First-principles data

According to PBE, NiPdGeSi [Pmc21] (+2% (001) biaxial strain) has a lattice parameter a of 3.517 angstrom, a b of 6.186 angstrom, a c lattice constant of 5.391 angstrom, a density of 7.528 g/cm³, a mean nearest-neighbour distance of 2.384 angstrom and a minimum first-shell distance around Ni of 2.367 angstrom.
According to PBEsol, HfSiC2 [P3m1] (P3m1-ordered, unlike-pair fraction 25%) has a lattice parameter a of 3.292 angstrom, a c lattice constant of 11.05 angstrom, a density of 7.388 g/cm³ and a mean nearest-neighbour distance of 1.980 angstrom.
According to PBEsol, the cobalt nickel boride CoNiB2 [Amm2] has a lattice parameter a of 2.974 angstrom, a b of 2.875 angstrom, a c lattice constant of 7.206 angstrom, a density of 7.507 g/cm³, a mean nearest-neighbour distance of 1.930 angstrom and a minimum first-shell distance around B of 1.805 angstrom.
At the PBE level, ordered Hf0.25Zr0.75N [P4/mmm] (-2.4% (001) biaxial strain) shows a lattice parameter a of 3.163 angstrom, a c lattice constant of 9.261 angstrom, a density of 9.108 g/cm³, a mean nearest-neighbour distance of 2.237 angstrom, a minimum first-shell distance around Hf of 2.237 angstrom and a distance from hafnium to the furthest atom in its first coordination sphere of 2.283 angstrom.
According to PBEsol, the titanium tantalum niobium boride Ti2TaNbB8 [Pmmm] (+1.5% (100) biaxial strain) has a lattice parameter a of 3.040 angstrom, a b of 5.376 angstrom, a c lattice constant of 6.557 angstrom, a density of 7.068 g/cm³, a mean nearest-neighbour distance of 1.980 angstrom and a minimum first-shell distance around Nb of 2.441 angstrom.
According to rev-vdW-DF2, 1T-CrSe2 has a lattice parameter a of 3.486 angstrom, a c lattice constant of 5.638 angstrom, a density of 5.874 g/cm³, a mean nearest-neighbour distance of 2.479 angstrom, a minimum first-shell distance around Se of 2.479 angstrom and a distance from selenium to the furthest atom in its first coordination sphere of 2.479 angstrom. When it is measured, a = 3.399, c = 5.915 Å (octahedral coordination).
At the rev-vdW-DF2 level, the magnesium tin oxide MgSnO3 [R3m] shows a lattice parameter a of 3.268 angstrom, a c lattice constant of 22.64 angstrom, a density of 4.545 g/cm³, a mean nearest-neighbour distance of 2.032 angstrom, a minimum first-shell distance around O of 1.887 angstrom and a distance from oxygen to the furthest atom in its first coordination sphere of 2.136 angstrom.
At the r2SCAN level, zinc-blende Si0.5Sn0.5 shows a lattice parameter a of 6.014 angstrom, a density of 4.482 g/cm³ and a mean nearest-neighbour distance of 2.604 angstrom.
According to r2SCAN+rVV10, GaBNP [P3m1] has a lattice parameter a of 2.574 angstrom, a c lattice constant of 9.190 angstrom, a density of 3.952 g/cm³ and a mean nearest-neighbour distance of 2.030 angstrom.
At the PBEsol level, wurtzite InN shows a lattice parameter a of 3.537 angstrom, a c lattice constant of 5.714 angstrom, a density of 6.912 g/cm³ and a mean nearest-neighbour distance of 2.156 angstrom. Measurements on InN (P63mc) find a = 3.533, c = 5.692 Å and a density of 6810 kg/m³ (wurtzite, 300 K).
According to PBEsol, the lanthanum gallium oxide LaGaO3 [Pm-3m] (at 4 GPa) has a lattice parameter a of 3.843 angstrom, a density of 7.510 g/cm³, a mean nearest-neighbour distance of 2.081 angstrom, a minimum first-shell distance around Ga of 1.921 angstrom, a distance from gallium to the furthest atom in its first coordination sphere of 1.921 angstrom and a ΔV/V0 of -1.926 %. In experiments on LaGaO3 (perovskite, Pnma) at ambient pressure, the density is 7.208 g/cm³ (from unit-cell volume).
At the PBE+U level, AuEu2AsP [Cmc21] shows a lattice parameter a of 4.099 angstrom, a b of 18.17 angstrom and a c lattice constant of 7.121 angstrom.
At the PBE level, the barium manganese germanide BaMnGe [P4/nmm] (-0.8% (001) biaxial strain) shows a lattice parameter a of 4.294 angstrom, a c lattice constant of 9.591 angstrom, a density of 4.974 g/cm³, a mean nearest-neighbour distance of 2.815 angstrom, a minimum first-shell distance around Mn of 2.549 angstrom and a distance from manganese to the furthest atom in its first coordination sphere of 2.549 angstrom. Experimentally, unstrained BaMnGe (P4/nmm) has a = 4.5, c = 7.92 Å (diffraction).
According to PBEsol, ordered Mg0.5Zn0.5O [P3m1] (uniaxially strained by -1.5% along [0001]) has a lattice parameter a of 3.281 angstrom, a c lattice constant of 20.24 angstrom, a density of 4.282 g/cm³, a mean nearest-neighbour distance of 1.972 angstrom, a minimum first-shell distance around Mg of 1.961 angstrom and a distance from magnesium to the furthest atom in its first coordination sphere of 1.987 angstrom.
At the PBE level, the Lu-Ni compound LuNi5 [P6/mmm] (uniaxially strained by +1% along [1-100]) shows a lattice parameter a of 4.871 angstrom, a c lattice constant of 3.950 angstrom, a density of 9.650 g/cm³, a mean nearest-neighbour distance of 2.480 angstrom, a minimum first-shell distance around Lu of 2.795 angstrom and a distance from lutetium to the furthest atom in its first coordination sphere of 3.136 angstrom. In experiments on unstrained LuNi5 (P6/mmm), a = 4.832 Å.
At the PBE level, Fe [I4/mmm] shows a lattice parameter a of 2.423 angstrom, a density of 8.472 g/cm³ and a mean nearest-neighbour distance of 2.423 angstrom. When Fe (cubic) is measured, the density is 7.87 g/cm³.